Computed values

LaCo3B4O12 [R32, no. 155]; LDA (remark: doubtful: it includes the strain energy of another functional's geometry); formation energy -2.24 eV per atom
ordered Cd0.5Zn0.5Te [P3m1, no. 156], biaxially strained by +1% in the (0001) plane; PET-MAD-S 1.6 (machine-learned potential); volume 32.2 Å³ per atom
ZnCdNF [P3m1, no. 156], external pressure of 5 GPa; CHGNet 0.3.0 (machine-learned potential); volume 14.2 Å³ per atom
tetragonal lanthanum dicarbide; PBE; lowest optical phonon at the zone centre (negative if imaginary) 271.3 cm⁻¹
ordered FeSe0.25Te0.75 [P-6m2, no. 187]; PET-OMat-S (machine-learned potential); shear modulus (Hill average) 22.23 GPa; Young's modulus (Hill average) 53.66 GPa; elastic constant C11 72.79 GPa; elastic constant C12 26.67 GPa; elastic constant C13 4.93 GPa; elastic constant C33 61.39 GPa
NaLaHf2O6 [P4/mmm, no. 123]; HSE06; calculated smallest direct gap 5.313 eV
Ge3Si5 [Pmm2], +1% biaxial strain in the (001) plane; PET-OMat-S (machine-learned potential) (remark: without LO-TO splitting); highest zone-center phonon 472 cm⁻¹
ordered CdS0.5Te0.5 [P3m1, no. 156], biaxially strained by +4.5% in the (0001) plane; PBEsol; volume 30.5 Å³ per atom
wurtzite cadmium sulfide, under biaxial strain of +2% in the (10-10) plane, other dimensions fixed; vdW-DF-cx; energy relative to the unstrained cell 7.963 meV/atom; mean in-plane stress, positive in tension 2.424 GPa
ordered Si0.25Ge0.75 [Cmcm, no. 63]; PBE; formation energy 0.02 eV per atom
AuInAl [F-43m]; PBE; elastic constant C44 27.14 GPa; Poisson's ratio (Hill average) 0.363; longitudinal speed of sound in a polycrystal 3.521 km/s; transverse speed of sound in a polycrystal 1.634 km/s; elastic Debye temperature 196.9 K
TiSn2S3Se3 [P3m1]; HSE06; calculated smallest direct gap 1.072 eV
NiFeSe2 [P-4m2, no. 115]; LDA (remark: not the ground state); density of states within about 0.2 eV of the Fermi level 0.971 states/eV per atom; mean Fermi velocity 2.514 10⁵ m/s; spin polarisation near the Fermi level 30.58 %; largest spin moment on one atom 0.623 μB
germanium nitride [I-43d, no. 220], biaxially strained by -2.25% in the (110) plane; MACE-MPA-0 (machine-learned potential); energy relative to the unstrained cell 13.86 meV/atom; mean in-plane stress, positive in tension -8.600 GPa
thallium tetrafluoroaluminate [P4/mmm, no. 123]; HSE06@PBE; calculated band gap 5.44 eV
B1 indium antimonide; PBE (remark: without LO-TO splitting); highest zone-center phonon 98 cm⁻¹; vs observed: InSb (zinc blende, F-43m): highest zone-centre phonon = 180 cm⁻¹ (Raman spectroscopy)
ordered WS1.5Se0.5 [P-3m1, no. 164]; r2SCAN+D3(BJ); density 8.088 g/cm³; mean distance to the nearest neighbour 2.427 Å; lattice constant a 3.200 Å; lattice constant c 25.14 Å; mean distance from the W site to its 6 nearest neighbours 2.437 Å
CaMgPt6O8 [Pm-3, no. 200]; PBE; formation energy -0.92 eV per atom
ordered Hf0.5Ti0.5O2 [I41md, no. 109], biaxially strained by +2.25% in the (001) plane; LDA; electron effective mass 1.23 electron masses
AlInSb2 [P-4m2]; LDA; lattice constant a 4.451 Å; lattice constant c 6.279 Å; density 5.143 g/cm³; mean distance to the nearest neighbour 2.697 Å; shortest distance from Al to its first shell of neighbours 2.669 Å; longest distance from Al to its first shell of neighbours 2.669 Å
antifluorite Mg2Ge [Fm-3m], on the lattice of Mg2Si; HSE06; calculated smallest direct gap 1.872 eV; vs observed: unstrained Mg2Ge (Fm-3m): smallest direct gap = 1.64 eV
WVSe2Te2, sheet, uniaxial strain εxx = +1.5%, x ∥ shortest lattice vector; r2SCAN+rVV10; density of states within about 0.2 eV of the Fermi level 0.478 states/eV per atom
MnFe3 [Pmm2, no. 25]; r²SCAN; volume 10.0 Å³ per atom
TiS2, sheet, on the lattice of TiSe2; PBEsol; calculated smallest direct gap 0.494 eV
Ag2NiSn [Pm]; r²SCAN; density of states within about 0.2 eV of the Fermi level 0.406 states/eV per atom
NaCa2LaTi4O12 [P-42m, no. 111], biaxially strained by -0.8% in the (100) plane; r²SCAN; calculated band gap 2.28 eV
La2VCrO6 [P4/mmm]; SevenNet-0 (machine-learned potential) (remark: without LO-TO splitting); highest zone-center phonon 621 cm⁻¹
Co2PtAl [Pmmm]; EAM (force field); bulk modulus 169 GPa
GaPO4 [I-4]; PBE; density 2.943 g/cm³; mean distance to the nearest neighbour 1.600 Å; lattice constant a 4.982 Å; lattice constant c 7.487 Å; shortest distance from Ga to another atom 1.847 Å; vs observed: GaPO4 (P3121): density = 3.57 g/cm³
ordered Mg0.5Zn0.5 [P-6m2, no. 187], biaxially strained by +0.75% in the (0001) plane; LDA (remark: without LO-TO splitting); highest zone-center phonon 267 cm⁻¹
RhNi2Al3 [P-3m1, no. 164]; PBE; elastic constant C33 319.9 GPa; elastic constant C44 42.79 GPa; Drude plasma energy (mean over directions) 6.143 eV; Drude plasma energy (in the basal plane) 6.052 eV; Drude plasma energy (along c) 6.322 eV; resistivity times mean free path, ρλ (mean over directions) 8.159 10⁻¹⁶ Ω m²
ordered Fe3Ge0.5Si0.5 [P4/mmm, no. 123], biaxially strained by +2% in the (001) plane; r²SCAN; magnetic moment 1.91 μB per atom